Computed values

| Crystal | Symmetry | System | Theory | Remark | Theoretical band gap Eg [eV] | measured |
|---|---|---|---|---|---|---|
| Na2ZnBr4 (sodium zinc bromide) | Cmmm, no. 65 | +2% biaxial strain in the (001) plane, other dimensions held | PBEsol+D3(BJ) | - | 3.12 | - |
| Cr2PdB2 (chromium palladium boride) | Immm, no. 71 | - | HSEsol | not the ground state; doubtful | 0.00 | - |
| Nb (niobium) | Pm-3n, no. 223 | - | HSE12s | - | 0.00 | Nb (phase not stated): band gap 0 eV (a metal, no gap) |
| Zr3Br2Cl4 | P3m1 | - | HSE06+D3 | - | 1.07 | - |
| In2S3 | Cm | - | GLLB-SC | - | 2.35 | In2S3 (I41/amd): band gap 2.12 eV (powder, optical characterisation) |
| CoHf3SSeTi3 | P-6, no. 174 | +1.6% biaxial strain in the (0001) plane | r²SCAN+SOC | - | 0.00 | - |
| Nb5Te4 (niobium telluride) | I4/m, no. 87 | +2% uniaxial strain along [001] | DFT-r2SCAN | - | 0.00 | - |
| Co5Ga6 | Immm | - | DFT-r2SCAN | - | 0.00 | - |